Calculated properties

BSeCl in Amm2 / HSE06+D3 / unit-cell parameter a: 3.202 Å / unit cell dimension b: 7.567 Å / cell parameter along the c axis: 6.510 Å / mass per unit volume: 2.636 g/cm3 / average nearest-neighbor distance ⟨dNN⟩: 1.799 Å / smallest first-neighbour distance of selenium: 1.961 Å
wulfenite (PbMoO4) in I41/a / DFT (r2SCAN) / average lattice thermal conductivity at 300 K: 1.307 W/m-K / 300 K lattice thermal conductivity (LTC) transverse to the c axis: 1.382 W/m-K / lattice thermal conductivity in the c direction at 300 K: 1.158 W/m-K / isotropic average of the lattice thermal conductivity tensor at 300 K in the absence of isotopic disorder: 1.311 W/m-K; vs measured: thermal conductivity 1.5 W/(m K) (same along a and c), thermal conductivity 1.5 W/(m K) (scheelite, single crystal, 298 K), thermal conductivity 1.5 W/(m K) (along c)
cubic KZnF3, under biaxial strain of +3% in the (001) plane, other dimensions fixed / hybrid DFT (HSE06) / calculated Eg^dir: 7.508 eV
ZrNb2N in P4/nmm / WC (remark: doubtful: the average over energy may be far from the value at the Fermi level itself, and can even change the other way) / near-Fermi-level density of states (DOS, window half-width ≈ 0.2 eV): 0.739 states/eV per atom
Ba2HfPdO6 in Fm-3m / DFT (r2SCAN) (remark: doubtful) / harmonic average of the effective mass of holes over crystal directions: 2.753 m0
InBiSe in P21/m / rVV10 (remark: without LO-TO splitting) / highest Γ-point phonon frequency: 191 1/cm
Mg2Pd3Sb in P-3m1, +2.4% biaxial strain in the (0001) plane, other dimensions held / hybrid DFT (HSE06) (remark: doubtful) / strain energy: 14.32 meV atom⁻¹
Bi2S2Te in C2/m, +1.5% axial strain in the [100] direction / HSE06+D3(BJ) / calculated bandgap: 1.56 eV
NaTaO2 in P63/mmc / DFT (LDA) / electron effective mass m*: 1.31 m0
Sn2Si2Ge in R3m, -2.4% [0001] uniaxial strain, lateral dimensions fixed / DFT (r2SCAN) / lowest q = 0 optical phonon frequency ν_opt (minus sign if imaginary): 37.37 1/cm
IrPtGe in P-62m / DFT (r2SCAN) / ΔHf: -0.14 eV atom⁻¹
In4AlAsN2Sb2 in Cm / PET-OMat-S (machine-learned potential) / ΔHf: -0.01 eV atom⁻¹
ZrTaTiSi6 in P2 / DFT (r2SCAN) / near-Fermi-level density of states (DOS, window half-width ≈ 0.2 eV): 0.278 states/eV per atom
TlIn3H4Te4 in P1 / HISS / calculated Eg^dir: 1.839 eV
famatinite Cu3SbS4 in I-42m, -2% axial strain in the [100] direction / SevenNet-l3i5 (machine-learned potential) (remark: without LO-TO splitting) / highest Γ-point phonon frequency: 307 1/cm; vs measured: Cu3SbS4 (I-42m): highest zone-centre phonon 340 cm⁻¹ (nanostructure, micro-Raman)
Zn7SeS5Te in Cm / PET-OMAD-S (machine-learned potential) / polycrystalline transverse sound velocity: 2.582 km s⁻¹ / ΘD (elastic): 312.5 K
MgHg4STe4 in Imm2, -1% uniaxial strain along [001] / HISS / calculated bandgap: 0.66 eV
Rh5Pt in Cmmm / SevenNet-0 (machine-learned potential) / compression modulus: 261 GPa
RuPtO4 in Cmmm, under biaxial strain of -2.4% in the (001) plane / HISS / strain energy: 19.96 meV atom⁻¹ / mean in-plane normal stress in the tension-positive convention: -13.30 GPa
ZnS in P63mc, -0.5% axial strain in the [1-100] direction / r2SCAN+D3(BJ)-ATM / cell volume per atom: 19.3 Å3/atom; vs measured: unstrained ZnS (16-layer polytype, P63mc): volume 19.78 Å³/atom (diffraction)
PtPdCu6 in P4/mmm / DFT (PBEsol) / cell volume per atom: 12.3 Å3/atom
HfTiS4 in P-3m1, under biaxial strain of +3.6% in the (0001) plane / PET-MAD-S 1.6+D3(BJ) (machine-learned potential) / strain energy: 26.56 meV atom⁻¹ / mean in-plane normal stress in the tension-positive convention: 5.364 GPa
V2GaC in P63/mmc, under biaxial strain of +3% in the (0001) plane / MS-PBEl / cell volume per atom: 12.2 Å3/atom
RhPtZnCd in Pmmm / hybrid DFT (HSE06) / cell volume per atom: 15.3 Å3/atom
NiCuAl2 in P-6m2 / MACE-MPA-0 (machine-learned potential) / modulus of rigidity (Hill average): 58.26 GPa / Hill Young's modulus EH: 150.4 GPa / C11: 167.5 GPa / C12: 80.45 GPa / C13: 86.91 GPa / C33: 259.2 GPa
HfTiMoCu in P4mm / DFT (PBEsol) / lowest q = 0 optical phonon frequency ν_opt (minus sign if imaginary): 109.7 1/cm / phonon-limited basal-plane resistivity at 300 K: 27.03 uOhm cm / phonon-limited resistivity along the c axis at 300 K: 28.46 uOhm cm / total EPC strength λ: 0.562 / electronic mean free path at T = 300 K: 3.757 nm
SrPbCl4 in P4/mmm / DFT (r2SCAN) (remark: doubtful: two programs disagree under PBEsol) / refractive index difference ne − no: -0.032
BaSr3Zn4In4 in Pm / PET-OMAD-S (machine-learned potential) / polycrystalline transverse sound velocity: 1.921 km s⁻¹ / ΘD (elastic): 213.7 K
MgIr2Sn2 in P-3m1 / DFT (r2SCAN) / near-Fermi-level density of states (DOS, window half-width ≈ 0.2 eV): 0.376 states/eV per atom / isotropically averaged Drude plasma energy: 5.228 eV / ωp (basal plane): 5.624 eV / free-carrier plasma energy in the c direction: 4.329 eV / directionally averaged resistivity–mean free path product: 13.19 10⁻¹⁶ Ω m² / ρ0λ within the basal plane: 11.28 10⁻¹⁶ Ω m²
CdHgZn2Se4 in Cm / PET-MAD-S 1.6+D3(BJ) (machine-learned potential) / lowest q = 0 optical phonon frequency ν_opt (minus sign if imaginary): 24.92 1/cm
InAl4P4N in R3m / DFT (r2SCAN) / mass per unit volume: 3.094 g/cm3 / average nearest-neighbor distance ⟨dNN⟩: 2.250 Å / unit-cell parameter a: 3.788 Å / cell parameter along the c axis: 46.73 Å / average nearest-neighbor distance at the 4-coordinate N site: 2.151 Å
SnC2N2Te2 in P-1 / hybrid DFT (HSE06) / calculated bandgap: 2.31 eV